First-principles data

crystal & space group & case & theory & remark & result & experimental value \\
\hline
Bi$_{4}$Sb$_{2}$Te$_{4}$S$_{5}$ & - & freestanding sheet & HSEsol & doubtful: it includes the strain energy of another functional's geometry & alloy formation energy referenced to the corresponding Bi$_{4}$Sb$_{2}$Te$_{9}$ and Bi$_{4}$Sb$_{2}$S$_{9}$ sheets 37.60 meV atom⁻¹ & - \\
CrFeB4 & P-6m2 & Co substituting for Fe, 1 in 4 & DFT-PBEsol & - & near-Fermi-level density of states (DOS, window half-width ≈ 0.4 eV) 0.471 states/eV per atom & - \\
TaNbC2 & C2/m & (010) surface, 6.3 Å film & DFT-r2SCAN & - & avg. NN distance r$_{NN}$ 2.110 Å; film thickness (nucleus to nucleus) 4.706 Å; separation of the closest pair of atoms 2.062 Å & - \\
K2NaTaNb2O9 & Pm & - & revTPSS & doubtful: it includes the strain energy of another functional's geometry & alloy formation enthalpy from the Amm2 parent compounds K$_{3}$TaNb$_{2}$O$_{9}$ and Na$_{3}$TaNb$_{2}$O$_{9}$ 0.739 meV atom⁻¹ & - \\
Al$_{5}$InSb$_{6}$ & P2 & substitutional Hg on the Al site (site 3 of 3), substituted fraction x = 1/10 & PBEsol+D3 & doubtful: it includes the strain energy of another functional's geometry & substitution energy 0.82 eV & - \\
FeRu3 & - & (0001) film, about 8 Å thick, with Rh for the outermost Fe & DFT-PBE & doubtful & near-Fermi-level density of states (DOS, window half-width ≈ 0.2 eV) 1.137 states/eV per atom & - \\
Al$_{5}$Ni & C2/m & (1 0 0) surface, 20.0 Å thick & DFT-PBEsol & - & near-Fermi-level density of states (DOS, window half-width ≈ 0.2 eV) 0.394 states/eV per atom & - \\
ordered AlSb$_{0.25}$As$_{0.75}$ & P$\bar{4}$2m & substitutional Si on the Al site, biaxial ε$_{∥}$ = +1.5% on (001), 12.5% Si & DFT-PBEsol & - & cell parameter a 5.891 Å; unit cell dimension c 5.664 Å; avg. dopant–NN distance (4 neighbors) 2.504 Å; ΔV/V (per-atom volumes) -0.625 % & - \\
GaInBAs$_{3}$ & P3m1 & - & DFT-PBEsol & - & near-Fermi-level density of states (DOS, window half-width ≈ 0.4 eV) 0.089 states/eV per atom & - \\
YLaO$_{3}$ & P3m1 & (11$\bar{2}$0) surface, 5.7 Å thick & DFT-PBE & - & ionization potential 3.84 eV & - \\
CrB-type YGe & - & - & DFT-r2SCAN & - & near-Fermi-level density of states (DOS, window half-width ≈ 0.2 eV) 0.457 states/eV per atom; Fermi-surface average of v$_{F}$ 4.967 10⁵ m/s & - \\
N-phase NbNaO$_{3}$ & - & - & DFT-PBEsol & - & cell parameter a 5.489 Å; unit cell dimension c 13.70 Å; crystal density 4.566 g/cm3; avg. NN distance r$_{NN}$ 1.998 Å; average bond length from Na to its 6 closest atoms 2.479 Å & a = 5.481, c = 13.685 Å (12 K, neutron powder diffraction); NbNaO3 (orthorhombic, Pbcm): density = 4.55 g/cm³ \\
Si$_{2}$GeN$_{4}$ & P2$_{1}$/m & substitutional S on the N site (site 4 of 4), substituted fraction x = 1/16 & DFT-r2SCAN & - & theoretical largest eigenvalue gap in the neighborhood of the Fermi level 1.606 eV; theoretical energy separation between the highest filled and lowest empty states 0.801 eV & - \\
Bi$_{2}$Ca$_{12}$PSb$_{3}$O$_{3}$ & Fmm2 & - & DFT-PBEsol & - & alloy formation enthalpy from the I4mm parent compounds Ca$_{4}$BiSbO and Ca$_{4}$PSbO 5.780 meV atom⁻¹; direction-averaged hole mass m$_{h}$ (harmonic mean) 0.240 m₀ & - \\
KO$_{3}$Br & R3m & - & DFT-PBE & - & theoretical direct band gap 3.885 eV & - \\
Pt5InP & P4/mmm & neutral In-on-P antisite, 28-atom cell, from the pure elements & MACE-MPA-0 (machine-learned potential) & - & E$_{f}$ 2.02 eV & - \\